Calculated properties

Crystal & Space group & Case & Method & Remark & Result & measured \\
\hline
rhombohedral CoPd & R-3m, #166 & - & AM05 & - & magnetic moment 1.06 μ_B/atom & CoPd (Fm-3m): saturation moment per atom 1.16 μB (extrapolated to 0 K and infinite field, magnetic induction) \\
tetragonal CaFe₂P₂ & I4/mmm, #139 & - & GGA-PBEsol & - & lowest Γ-point phonon frequency excluding acoustic modes (imaginary reported as negative) 205.2 1/cm & - \\
CdHgSeTe & R3m & on the lattice of MgHgSeTe & GGA-PBEsol & - & ⟨dNN⟩ 2.671 Å; mean distance between the cadmium site and the 4 closest atoms 2.691 Å & - \\
monoclinic ZrO₂ & - & +2.25% biaxial strain in the (001) plane, other dimensions held & GGA-PBE & doubtful & electron band mass 1.75 m₀ & - \\
monoclinic Cu₄In₃AlO₈ & C2/m, #12 & - & HSE & - & calculated minimum direct band gap 2.183 eV & - \\
rhombohedral CSi₃ & R3, #146 & - & GGA-PBE & - & calculated band-gap energy 0.29 eV & - \\
rhombohedral NaAgClBr & R3m, #160 & +1.5% biaxial strain in the (0001) plane, other dimensions held & GGA-PBEsol & without LO-TO splitting & highest phonon wavenumber at q = 0 (without LO–TO splitting) 157 1/cm & - \\
Ga3AlAs4 & I-42m & +2% uniaxial strain along [100] & GGA-PBEsol & - & unit cell dimension c 11.31 Å; crystallographic density Dx 4.798 g/cm^3; ⟨dNN⟩ 2.467 Å; minimum distance from As to its nearest neighbors 2.465 Å; distance from As to its farthest first-shell neighbor 2.472 Å; average transverse strain -0.625 % & - \\
tetragonal HfTiZr₂O₈ & P-42m, #111 & -3% uniaxial strain along [001] & LDA & - & strain energy 11.13 meV/atom; longitudinal stress in uniaxial tension (+) or compression (−) -11.51 GPa & - \\
SnGe & P-3m1 & - & r²SCAN & - & length of lattice vector a 4.325 Å; unit cell dimension c 14.20 Å; crystallographic density Dx 5.525 g/cm^3; ⟨dNN⟩ 2.603 Å & - \\
trigonal Si₆GeSn₅ & P3m1, #156 & - & GGA-PBEsol & doubtful & elastic stiffness c44 28.57 GPa; Hill-averaged Poisson ratio 0.267; Vickers hardness (empirical model) 4.883 GPa; longitudinal sound velocity vl (polycrystalline) 4.862 km/s; vt (polycrystal) 2.740 km/s; elastic Debye temperature θD 303.2 K & - \\
AlSb & F-43m & - & optB88-vdW & - & volume 30.3 Å^3/atom & volume 28.86 Å³/atom (diffraction) \\
tetragonal ordered Cd₀.₅Hg₀.₅S & P-4m2, #115 & -1.5% biaxial strain in the (001) plane & GGA-PBE & - & lowest Γ-point phonon frequency excluding acoustic modes (imaginary reported as negative) 33.83 1/cm & - \\
Cu2GaAlO4 & P2/m & at 2.5 GPa & GGA-PBE & - & length of lattice vector a 5.090 Å; lattice parameter b 2.929 Å; unit cell dimension c 5.973 Å; crystallographic density Dx 5.596 g/cm^3; ⟨dNN⟩ 1.892 Å; minimum distance from O to its nearest neighbors 1.867 Å & - \\
ordered InTe₀.₅Se₀.₅ & - & freestanding sheet, +1% uniaxial strain in its plane, at right angles to a shortest lattice vector & GGA-PBEsol & doubtful & EA 4.22 eV & - \\
TiZr₂S₄Se₂ & - & freestanding sheet & GGA-PBE & - & calculated minimum direct band gap 0.464 eV & - \\